Computed values

We ran r2SCANh on Au4SiO8 (I41/a) and found that its atomic volume is 14.4 A^3/atom.
When rhombohedral Zn2MgO3 (R3m, #160) is calculated with DFT-r2SCAN, the atomic volume is 11.8 A^3/atom.
When rhombohedral Sn2BaP2 (R-3m, #166) (NM calculation) is calculated with DFT-r2SCAN, the atomic volume is 27.9 A^3/atom.
We ran DFT-HSE06 on monoclinic GaIn2ScCa2O8 (C2/m, #12) and found that its atomic volume is 13.3 A^3/atom.
When SrNb2N4 (Pnma) is calculated with DFT-HSE06, the atomic volume is 12.6 A^3/atom.
We ran DFT-r2SCAN on delta-tungsten mononitride (P-6m2, #187) and found that its atomic volume is 10.2 A^3/atom. Experimentally, WN (P-6m2) has a volume of 10.23 Å³/atom (diffraction).
When Hf4NbPtBi2 (I4/mcm) is calculated with DFT-r2SCAN, the atomic volume is 21.0 A^3/atom.
We ran DFT-r2SCAN on monoclinic Pm2Si2O7 (P2_1/c, #14) and found that its atomic volume is 13.7 A^3/atom.
When K2BaNiV2O8 (P-3m1) is calculated with r2SCAN+rVV10, the atomic volume is 13.9 A^3/atom.
When tetragonal InIr2Dy2 (P4/mbm, #127) is calculated with DFT-r2SCAN, the atomic volume is 21.2 A^3/atom.
We ran DFT-r2SCAN on TaIr (P4/mmm) and found that its atomic volume is 15.8 A^3/atom. As measured, TaIr (Pmma) has a volume of 15.47 Å³/atom (diffraction).
We ran DFT-r2SCAN on tetragonal Fe3Mn5Si16 (P4/mmm, #123) and found that its atomic volume is 12.6 A^3/atom.
When Ba4Zr3TiO12 (I4mm) is calculated with r2SCANh, the atomic volume is 14.2 A^3/atom.
We ran DFT-r2SCAN on tetragonal Ba2NaGe2 (P4/mbm, #127) and found that its atomic volume is 34.9 A^3/atom.
We ran DFT-r2SCAN on triclinic Nb3MgO8 (P1, #1) and found that its atomic volume is 11.4 A^3/atom.
When K4Mg2TiNiAs4 (I222) is calculated with DFT-r2SCAN, the atomic volume is 24.9 A^3/atom.
When BeXeF2 (C2221) is calculated with r2SCAN+rVV10, the atomic volume is 20.8 A^3/atom.
When CaTm3HO2F6 (P21/m) is calculated with DFT-r2SCAN, the atomic volume is 12.9 A^3/atom.
We ran DFT-r2SCAN on rhombohedral NbInO3 (R3m, #160) and found that its atomic volume is 13.7 A^3/atom.
We ran DFT-PBEsol on rhombohedral RuTiBa3O6 (R-3c, #167) and found that its atomic volume is 14.4 A^3/atom.
We ran DFT-r2SCAN on trigonal Zn2CuTe2I (P3m1, #156) and found that its atomic volume is 28.3 A^3/atom.
When tetragonal InAg2BS4 (I-4, #82) is calculated with DFT-r2SCAN, the atomic volume is 20.2 A^3/atom.
We ran DFT-r2SCAN on rhombohedral InBr3 (indium(III) bromide) (R-3m, #166) and found that its atomic volume is 43.7 A^3/atom. In the lab, InBr3 (C2/m) shows a volume of 30.33 Å³/atom (diffraction).
When Zr4Nb4C3N5 (P4mm) is calculated with DFT-r2SCAN, the atomic volume is 11.7 A^3/atom.